[optB88-vdW] cubic zirconium(IV) carbide: longitudinal speed of sound = 8.22 km/s, transverse speed of sound = 5.00 km/s, Debye temperature = 698 K [experiment: longitudinal speed of sound 8.24 km/s (298 K), Debye temperature 690 K (NaCl type, from elastic constants)]
[HSE06] perovskite caesium calcium chloride, lattice parameters and atomic positions from r2SCAN+rVV10: calculated least direct gap = 7.07 eV
[AM05] TiFe in Pm-3m: magnetic moment = 0.00 μB/atom
[vdW-DF2] tetragonal osmium(IV) oxide (OsO₂) in P4₂/mnm: formation energy = -1.26 eV/atom [experiment: formation enthalpy -70.4 kcal/mol (298 K)]
[OFR2] tetragonal P₂S₈Zn₃ in P4̄n2: volume = 20.9 Å³/atom [experiment: volume 21.31 Å³/atom (diffraction)]
[RPBE] α-strontium monoaluminate: formation energy = -2.88 eV/atom [experiment: formation enthalpy -3.438 eV/atom (298 K)]
[HSE06] orthorhombic antimony selenide iodide (SbSeI) in Pnma, lattice parameters and atomic positions from r2SCAN+rVV10: calculated band gap = 1.99 eV [experiment: band gap 1.7 eV (powder, diffuse reflectance)]
[revPBE+D3] skutterudite rhodium triarsenide: formation energy = -0.41 eV/atom
[rVV10] tetragonal Au₂Lu in I4/mmm: volume = 20.8 Å³/atom
[vdW-DF3-opt2] orthorhombic tritantalum pentanitride (Ta₃N₅) in Cmcm: volume = 12.8 Å³/atom [experiment: volume 12.73 Å³/atom (diffraction)]
[PBE+D3] alpha-vanadium hemicarbide: formation energy = -0.50 eV/atom [experiment: V2C (phase not stated): formation enthalpy -147.5 kJ/mol (298 K)]
[r²SCAN] orthorhombic SiSe2 in Ibam: volume = 30.6 Å³/atom [experiment: volume 28.28 Å³/atom (diffraction)]